ScAlCTe (Pna21)
functional: DFT-r2SCAN
energy of formation: -0.5 eV per atom

Ni3PtZn4 (I4/mmm)
functional: DFT-r2SCAN
energy of formation: -0.3 eV per atom

monoclinic GaCr5Se8 (No. 12)
functional: DFT-r2SCAN
energy of formation: -0.7 eV per atom

cubic Ba8Sc3Sb5O24 (No. 221)
functional: DFT-r2SCAN
energy of formation: -2.8 eV per atom

rhombohedral molybdic anhydride (No. 148)
functional: DFT-r2SCAN
energy of formation: -2.1 eV per atom
measured: MoO3 (Pnma): formation enthalpy -745.3 kJ/mol (298 K, Kubaschewski thermochemical tables)

monoclinic Y7ZrW4N16 (No. 6)
functional: DFT-r2SCAN
energy of formation: -1.4 eV per atom

tetragonal NaSrMgGaSe4 (No. 82)
functional: DFT-r2SCAN
energy of formation: -1.4 eV per atom

PbLuMn2Te8 (P4mm)
functional: DFT-PBEsol
energy of formation: -0.3 eV per atom

CoPTe (P213)
functional: DFT-r2SCAN
energy of formation: -0.2 eV per atom

FeB-type manganese monoboride
functional: DFT-r2SCAN
energy of formation: -0.5 eV per atom
measured: formation enthalpy -75.3 kJ/mol (298 K)

triclinic ordered Hf0.25Ti0.75O2 (No. 2)
functional: DFT-r2SCAN
energy of formation: -3.4 eV per atom

orthorhombic CsRb2CoO4(O2) (No. 72)
functional: r2SCAN+U
energy of formation: -1.1 eV per atom

orthorhombic Co2Fe4TeSe5 (No. 25)
functional: DFT-r2SCAN
energy of formation: -0.3 eV per atom

rhombohedral BeAlTiO3(BO3) (No. 146)
functional: r2SCAN+U
energy of formation: -3.0 eV per atom

trigonal GeSi5 (No. 164)
functional: r2SCAN+rVV10
energy of formation: 0.0 eV per atom

monoclinic Ag2MgGeTe4 (No. 7)
functional: DFT-HSE06
energy of formation: -0.4 eV per atom